HfZr2TiO8 [Pm], at 1.5 GPa; DFT (PBEsol) (remark: without LO-TO splitting); highest zone-center phonon 977 cm⁻¹
Ti₃NiPd₂Ge₃ [Amm2, No. 38]; DFT (r2SCAN) (remark: without LO-TO splitting); highest zone-center phonon 282 cm⁻¹
ordered Ag₂ZnSiSe₁.₅S₂.₅ [P1, No. 1], +1.5% uniaxial strain parallel to [100]; DFT (r2SCAN) (remark: without LO-TO splitting); highest zone-center phonon 504 cm⁻¹
BaAl₂Se₂Te₂ [Cccm, No. 66]; PET-OMAD-S (machine-learned potential) (remark: without LO-TO splitting); highest zone-center phonon 389 cm⁻¹
ordered GaP₀.₂₅As₀.₇₅ [P4̄m2, No. 115]; DFT (PBEsol) (remark: without LO-TO splitting); highest zone-center phonon 349 cm⁻¹
AgInRuH₆ [P312, No. 149], lattice parameters set to KInRuH₆ values; DFT (r2SCAN) (remark: doubtful: this method may have relaxed the cell to another structure than the given one; without LO-TO splitting); highest zone-center phonon 1745 cm⁻¹
ordered In₀.₂Ga₀.₂Al₀.₆P [Imm2, No. 44], biaxially strained by +1% in the (001) plane; DFT (r2SCAN) (remark: without LO-TO splitting); highest zone-center phonon 462 cm⁻¹
CdHgZn₅O₇ [R3m, No. 160]; DFT (PBEsol) (remark: without LO-TO splitting); highest zone-center phonon 573 cm⁻¹
zinc molybdenum oxide (ZnMoO₄) [I4₁/a, No. 88], at p = 12 GPa; DFT (r2SCAN) (remark: without LO-TO splitting); highest zone-center phonon 882 cm⁻¹; vs experiment: ZnMoO4 (P2/c) at ambient pressure: highest zone-centre phonon 878 cm⁻¹ (powder, FT-Raman)
ScIn₂S₄Br [C2/m, No. 12]; DFT (r2SCAN) (remark: without LO-TO splitting); highest zone-center phonon 318 cm⁻¹
Ca₃NF₃ [P2₁/m, No. 11]; DFT (PBEsol) (remark: without LO-TO splitting); highest zone-center phonon 499 cm⁻¹
ordered Mg₀.₅Cd₀.₂₅Zn₀.₂₅O [I4̄2m, No. 121], biaxially strained by +1.6% in the (001) plane; DFT (PBEsol) (remark: without LO-TO splitting); highest zone-center phonon 514 cm⁻¹
SrMg₂InSn [I4mm, No. 107]; DFT (r2SCAN) (remark: without LO-TO splitting); highest zone-center phonon 234 cm⁻¹
MgZn₅O₆ [P3̄m1, No. 164], +1% strain along [0001], no Poisson relaxation; DFT (PBEsol) (remark: without LO-TO splitting); highest zone-center phonon 586 cm⁻¹
CClN [Pmmn], at 1.5 GPa; r²SCAN+D3(BJ) (remark: without LO-TO splitting); highest zone-center phonon 2272 cm⁻¹; vs experiment: CClN (Pmmn) at ambient pressure: highest zone-centre phonon 2210 cm⁻¹ (polycrystal, 78 K, Raman)
SnZn₄S₅ [Imm2, No. 44], lattice parameters set to SnZn₄Se₅ values; hybrid DFT (HSE06) (remark: doubtful: the cells may differ in a second way, such as a distortion that only some of them made, so their differences needn't come from the stated change; without LO-TO splitting); highest zone-center phonon 290 cm⁻¹
ordered GaP₀.₆As₀.₄ [I4̄m2, No. 119]; DFT (PBEsol) (remark: without LO-TO splitting); highest zone-center phonon 370 cm⁻¹
ordered In₀.₅Al₀.₅P₀.₅Sb₀.₅ [Pmm2, No. 25]; DFT (PBEsol) (remark: without LO-TO splitting); highest zone-center phonon 366 cm⁻¹
Al5N2P2As [Imm2]; DFT (r2SCAN) (remark: without LO-TO splitting); highest zone-center phonon 596 cm⁻¹
BaGa2 [Fd-3m]; SevenNet-0 (machine-learned potential) (remark: without LO-TO splitting); highest zone-center phonon 79 cm⁻¹
YNi4Sn [Cmmm]; hybrid DFT (HSE06) (remark: without LO-TO splitting); highest zone-center phonon 310 cm⁻¹
Cs2KRbCa4Sb4 [I4mm], -1.5% uniaxial strain along [100]; DFT (r2SCAN) (remark: without LO-TO splitting); highest zone-center phonon 229 cm⁻¹
antiperovskite Ti₃InN, +4.5% uniaxial strain parallel to [001]; SG4 (remark: without LO-TO splitting); highest zone-center phonon 634 cm⁻¹
Sc₃In₂GaN₆ [P3m1, No. 156], +1.12% shear deformation between [11̄00] and [0001]; DFT (r2SCAN) (remark: without LO-TO splitting); highest zone-center phonon 682 cm⁻¹
ordered Cd₀.₂₅Hg₀.₇₅Se₀.₂₅Te₀.₇₅ [R3m, No. 160]; PET-MAD-S 1.6 (machine-learned potential) (remark: without LO-TO splitting); highest zone-center phonon 161 cm⁻¹
MgAu3B [Pm-3m]; vdW-DF3-opt1 (remark: without LO-TO splitting); highest zone-center phonon 461 cm⁻¹
RbPbIrH₆ [F4̄3m, No. 216]; DFT (LDA) (remark: without LO-TO splitting); highest zone-center phonon 1990 cm⁻¹
beta-HgS [F-43m], +1% biaxial strain in the (001) plane; Stillinger-Weber (force field) (remark: without LO-TO splitting); highest zone-center phonon 347 cm⁻¹; vs experiment: HgS (F-43m): highest zone-centre phonon 177 cm⁻¹ (film, optical spectra)
SrMn₂Sb₂ [P3̄m1, No. 164]; PET-OMat-S (machine-learned potential) (remark: not the ground state; doubtful: it relaxed to a cell whose proportions differ from the given one's by over 8%; without LO-TO splitting); highest zone-center phonon 190 cm⁻¹
Cu₂MnSiSe₂Te₂ [Fmm2, No. 42]; hybrid DFT (HSE06) (remark: without LO-TO splitting); highest zone-center phonon 388 cm⁻¹
YSeI [Pmmn, No. 59]; MACE-MPA-0+D3(BJ) (machine-learned potential) (remark: without LO-TO splitting); highest zone-center phonon 196 cm⁻¹
AlB2N3 [P63mc], -0.5% biaxial strain in the (0001) plane; DFT (PBEsol) (remark: without LO-TO splitting); highest zone-center phonon 1240 cm⁻¹